Ru4CoAu4 (space group I4/mmm)
functional: PET-OMat-S (machine-learned potential)
mean atomic volume: 15.4 Å3/atom

YHfGe (space group P4/nmm)
functional: PBEsol
ΔH$_f$: -0.72 eV atom⁻¹

La$_2$MnCo$_3$P$_4$ (space group P$\bar{4}$m2, tetragonal), on the lattice of La2MnIr3P4
functional: r2SCAN+SOC
average DOS within approximately ±0.2 eV of the Fermi level: 0.544 states/eV per atom
highest spin magnetic moment among all atomic sites: 3.635 μB
magnitude of the largest atomic orbital magnetic moment: 0.070 μB

WPt$_4$ (space group I4/m, tetragonal)
functional: PET-OMAD-S (machine-learned potential)
ΔH$_f$: -0.31 eV atom⁻¹

VFe$_2$Al (space group P4/mmm, tetragonal)
functional: RPA@PBEsol
remark: doubtful: it includes the strain energy of another functional's geometry
ΔH$_f$: -0.31 eV atom⁻¹

ordered NbW$_{0.25}$Mo$_{0.75}$ (space group I4/mmm, tetragonal), I4/mmm order with 42% unlike pairs
functional: OFR2
average DOS within approximately ±0.4 eV of the Fermi level: 0.720 states/eV per atom

Ti3Ga (space group I4/mmm)
functional: PBEsol
calculated density: 5.611 g/cc
average nearest-neighbor distance: 2.739 Å
cell parameter a: 3.874 Å
lattice constant c: 8.415 Å
Ti-site bond length averaged over the 12 nearest neighbours: 2.819 Å

MgLa$_2$HfO$_6$ (space group R3, rhombohedral)
functional: PBEsol
mean atomic volume: 12.8 Å3/atom

hexagonal VB$_2$, -1.6% biaxial strain in the (0001) plane
functional: PET-OMat-S (machine-learned potential)
mean atomic volume: 7.7 Å3/atom
observed: unstrained VB2 (P6/mmm): volume 7.93 Å³/atom (295 K, diffraction)

Fr3HCl2 (space group P-3m1)
functional: PBEsol
remark: without LO-TO splitting
top zone-centre optical mode: 550 cm-1

BaBiNaO6Ti (space group F-43m), biaxially strained by -0.5% in the (001) plane
functional: r2SCAN
ΔE vs. the undeformed cell: 0.841 meV/atom
half-trace of the in-plane stress tensor (compression negative): -1.706 GPa

Sr$_2$VInAl$_2$S$_8$ (space group P$\bar{4}$2m, tetragonal)
functional: LDA
highest spin magnetic moment among all atomic sites: 1.750 μB

Al5MoRh4 (space group P4/mmm)
functional: PET-OMat-S (machine-learned potential)
lowest zone-center optical phonon frequency (negative if imaginary): 74.08 cm-1

Pd$_2$BiTe$_3$ (space group P$\bar{3}$m1, trigonal)
functional: rev-vdW-DF2
ΔH$_f$: -0.30 eV atom⁻¹

MnAg$_2$Sn (space group Fm$\bar{3}$m, cubic)
functional: LDA
mean atomic volume: 16.9 Å3/atom

NbRh$_3$B (space group Pm$\bar{3}$m, cubic)
functional: rSCAN
average DOS within approximately ±0.2 eV of the Fermi level: 1.243 states/eV per atom